Simulation summary

GeSi7 (P-43m), (311) surface; r2SCAN+rVV10; semilocal electron affinity: 4.39 eV; semilocal ionisation energy: 4.95 eV
Cd5TeSe4 (R3m), (11-20) surface; r2SCAN; ionization potential: 5.8 eV
OsGa31Sb8As24 (Cm); r2SCAN+rVV10; volume: 24 Å³ per atom
RuTe2 (ruthenium ditelluride) (Pa-3); r2SCAN+rVV10; shear modulus: 88 GPa; Young's modulus: 213 GPa
Ag8MgAl7O16 (P-3m1); r2SCANh; volume: 11 Å³ per atom
YZr4N4 (I4/m); r2SCAN+rVV10; calculated band gap: 0.0 eV
SrZn2P2 (P-3m1); HSE06; complexity factor of the holes in HSE06: 1.2; hole mass in HSE06, in the lightest direction: 0.35 mₑ; hole mass in HSE06, in the heaviest direction: 0.70 mₑ; least vertical distance from the holes' band to the next, near its edge, in HSE06: 0.04 eV; assured complexity factor of the holes in HSE06: 1.2; assured density-of-states mass of the holes in HSE06: 0.48 mₑ
wurtzite cadmium sulphide (P63mc), atoms: as cut; DD-RSH-CAM; calculated band gap by DD-RSH-CAM: 2.87 eV [expt.: band gap = 2.4 eV (bulk)]
La4Al6O15 (C2/c), (001) surface; r2SCAN; surface energy: 1.1 J/m²
Nb2ReB2 (P4/mbm); r2SCAN; bulk modulus: 301 GPa
ScPd2In2 (P-3m1), (01-11) surface; r2SCAN; work function: 4.1 eV
Ta2Ga3Al3 (P-4m2); r2SCAN; shear modulus: 108 GPa; Young's modulus: 259 GPa
Hf3Al (Cmcm); r2SCAN; shear modulus: 61 GPa; Young's modulus: 155 GPa
MgB4 (magnesium tetraboride) (Pnma); G₀W₀@r2SCAN; calculated band gap by G0W0: 0.79 eV
ZnMoO4 (zinc molybdate) (P2/c); HSE06; volume: 11 Å³ per atom [expt.: ZnMoO4 (P-1): volume = 14.27 Å³/atom (diffraction)]
CrMnB3 (Cmcm); r2SCAN; bulk modulus: 233 GPa
orthorhombic barium orthosilicate (Pnma); r2SCAN; depth of the self-trapped hole's level: 1.95 eV; hole self-trapping energy: 0.72 eV; depth of the level of a hole self-trapped on O: 1.95 eV
MnNi4 (Cmmm); r2SCAN; mean surface energy of the equilibrium shape: 2.31 J/m²; flatness of the equilibrium shape: 1.01; elongation of the equilibrium shape: 1.01; sphericity of the equilibrium shape: 0.94; formation energy of a 5 nm particle: 0.043 eV per atom
LiGaSe2 (Pna21); DD-r2SCANH with spin-orbit coupling; excess of the least direct gap over the band gap by DD-r2SCANH: 0.00 eV
Sr2RhCu2 (Immm); r2SCAN; net moment: 0.0 μB per atom
Cu5S4 (I-42m); r2SCAN; lowest plasma frequency of any direction: 3.79 eV; highest plasma frequency of any direction: 4.03 eV; plasma frequency along a: 4.03 eV; plasma frequency along b: 4.03 eV; plasma frequency along c: 3.79 eV; root-mean-square Fermi velocity: 3.90 10⁵ m/s
Ca2Au2Bi (P4/mbm), (201) surface; r2SCAN+rVV10; surface energy: 0.8 J/m²
Sc4Ti3O12 (P-1); r2SCAN; bulk modulus: 188 GPa
Ruddlesden-Popper Sr3Cr2O7; HSE06; largest atomic moment: 1.63 μB; magnetisation: 0.00 T